Simulation summary

Crystal	Symmetry	System	Functional	Remark	Result	experiment
CdCl2-type MgCl2	-	at 2 GPa	BLYP+D3(BJ)	-	volume per atom 20.5 Å³/atom	MgCl2 (R-3m) at ambient pressure: volume 21.88 Å³/atom (diffraction)
InAlPSb	R3m	-2% biaxial strain in the (0001) plane	DFT (r2SCAN)	-	lowest ω_opt(Γ) (< 0 if imaginary) 53.80 cm⁻¹	-
TiPbSe2Te2	-	atomically thin sheet, on the lattice of TiSnSe2Te2	MS2	doubtful	WF 5.32 eV	-
KBiSn2O6	No. 123	-	DFT-LDA	-	calculated lowest direct band-gap energy E_dir 2.484 eV	-
W3MoGeSi7	No. 107	-	DFT (PBE)	-	density of states within about 0.4 eV of the Fermi energy 0.152 states/eV per atom	-
V2W3	C2/m	+1.2% uniaxial strain along [001]	LAK	-	density of states within about 0.2 eV of the Fermi energy 0.635 states/eV per atom	-
Ge3S2Se	P-3m1	-	DFT-LDA	-	shear modulus (VRH average) 53.62 GPa; VRH Young's modulus 129.5 GPa; c11 141.8 GPa; c12 29.64 GPa; c13 50.77 GPa; c33 119.4 GPa	-
TaMg	No. 221	-	MACE-MPA-0 (machine-learned potential)	without LO-TO splitting	highest phonon wavenumber at q = 0 (without LO–TO splitting) 287 cm⁻¹	-
NiCu	No. 43	-	DFT (PBEsol)	-	density 9.382 g/cm³; average nearest-neighbor distance 2.452 Å; a-axis length 8.124 Å; b-axis length 8.572 Å; lattice parameter c 4.971 Å	-
Ag5CuSn2	No. 25	+2.25% shear strain between [010] and [100]	DFT (PBE)	-	average nearest-neighbor distance 2.918 Å; d_min(Ag–first shell) 2.893 Å; first-shell Ag bond distance (max.) 3.075 Å	-
Ir2Si	No. 194	at 20 GPa	DFT (PBEsol)	without LO-TO splitting	highest phonon wavenumber at q = 0 (without LO–TO splitting) 408 cm⁻¹	-
Sr2NiWO6	No. 225	on the lattice of Ba2NiWO6	mBJ	-	net magnetic moment μ 0.20 μ_B/atom	-
Al2SeS	No. 164	-	GW (G0W0@PBE)	-	calculated band gap Eg 2.12 eV	-
Ag4CuNiSn2	No. 6	-3.6% biaxial strain in the (001) plane	DFT (PBEsol)	-	density of states within about 0.2 eV of the Fermi energy 0.382 states/eV per atom	-
MoSe2	-	atomically thin sheet, +2.4% uniaxial strain in its plane, at right angles to a shortest lattice vector	Stillinger-Weber (force field)	-	lowest ω_opt(Γ) (< 0 if imaginary) 166.2 cm⁻¹	-
CdHgS2	No. 115	-	DFT (PBEsol)	-	a-axis length 4.150 Å; lattice parameter c 5.842 Å; density 6.223 g/cm³; average nearest-neighbor distance 2.532 Å; d_min(Cd–first shell) 2.527 Å; first-shell Cd bond distance (max.) 2.527 Å	-
CoPtB	No. 69	-	DFT (PBEsol)	-	formation energy from the elements -0.03 eV atom⁻¹	-
PtAsCu6	No. 225	-	WC	-	D(EF) 0.384 states/eV per atom	-
MnSn2	No. 70	-	DFT (PBE)	not the ground state	density of states within about 0.4 eV of the Fermi energy 0.661 states/eV per atom; spin polarisation near the Fermi level -6.51 %; max. atomic spin moment ms 2.470 Bohr magnetons	MnSn2 (I4/mcm): ordered moment 2.33 μB (for Mn)
Sr2SiCO6	No. 155	+2% biaxial strain in the (0001) plane	PET-OMat-S (machine-learned potential)	without LO-TO splitting	highest phonon wavenumber at q = 0 (without LO–TO splitting) 1336 cm⁻¹	-
HfZr2VO8	No. 25	-	MACE-MPA-0 (machine-learned potential)	without LO-TO splitting	highest phonon wavenumber at q = 0 (without LO–TO splitting) 656 cm⁻¹	-
GeSb2SeTe3	-	sheet, +1% uniaxial strain along a shortest lattice vector, other dimensions held	DFT (PBEsol)	doubtful	CBM depth below vacuum 4.88 eV	-
TaNbC2	P-6m2	+2% uniaxial strain along [11-20]	PET-OMat-S (machine-learned potential)	-	volume per atom 13.3 Å³/atom	-
Sc2Sb2Se3Te3	No. 8	at 4.5 GPa	PBE+D3(BJ)	-	a-axis length 18.86 Å; b-axis length 3.939 Å; lattice parameter c 6.813 Å; density 6.300 g/cm³; average nearest-neighbor distance 2.731 Å; Sc-site bond length averaged over the 6 nearest neighbours 2.807 Å	-